Calculated properties

## ZnSb2SeSCl2 [Cm, No. 8], using the HgSb2SeSCl2 cell parameters
PBEsol results
calculated band gap: 0.42 eV

## SnAu [P2_1/m, No. 11]
r²SCAN results
calculated band gap: 0.00 eV
expt.: SnAu (B8_1, P63/mmc): band gap = 0 eV (a metal, no gap)

## PtZrHfS6 [Cm, No. 8]
HSE06 results
calculated band gap: 1.88 eV

## C5H10N2Te2 [C2/c, No. 15], 4 GPa
LDA results
calculated band gap: 1.08 eV

## AlB2-type vanadium diboride, -0.8% equibiaxial strain in (0001)
LAK results
calculated band gap: 0.00 eV
expt.: unstrained VB2 (P6/mmm): band gap = 0 eV (a metal, no gap)

## C10H20N6NiO8S2 [P-1, No. 2], 0.5 GPa
DSH results
calculated band gap: 7.04 eV

## C6H8Cl2N2Pd [P2/c, No. 13], -1% equibiaxial strain in (010)
LDA results
calculated band gap: 1.04 eV

## Sn6Se5Te [P-3m1, No. 164], using the Pb6Se5Te cell parameters
vdW-DF-cx results
calculated band gap: 0.00 eV

## Ta2LiNaO6 [R3, No. 146], R3 ordering, 46% unlike pairs
evGW0@r²SCAN results
calculated band gap: 7.20 eV

## wolframite-type GaTaO4 [P2/c], +1% biaxial strain in the (010) plane
HSE06 results
calculated band gap: 5.12 eV
expt.: unstrained GaTaO4 (P2/c): band gap = 4.61 eV (powder, diffuse reflectance)

## hexagonal lanthanum sesquioxide
DD-r²SCANH results
calculated band gap: 6.05 eV
expt.: band gap = 5.5 eV

## C2H6ISb [Pbca, No. 61]
LDA results
calculated band gap: 2.48 eV